Calculated properties

| compound | symmetry | method | result | observed |
|---|---|---|---|---|
| Pt9Sc2Sb | P4/mmm | r²SCAN | elastic stiffness C11 299 GPa; elastic stiffness C12 180 GPa; elastic stiffness C13 173 GPa; elastic stiffness C33 289 GPa; elastic stiffness C44 81.7 GPa; elastic stiffness C66 102 GPa | - |
| wurtzite indium arsenide | - | r2SCAN+rVV10 | pressure coefficient of the band gap dE_g/dP 89.0 meV/GPa; calculated volume deformation potential of the band gap aV -5.32 eV; calculated direct-gap volume deformation potential aV -5.32 eV; bulk modulus of elasticity 59.8 GPa | InAs (F-43m): pressure slope of the gap 100 meV/GPa (direct gap), bulk modulus 58 GPa |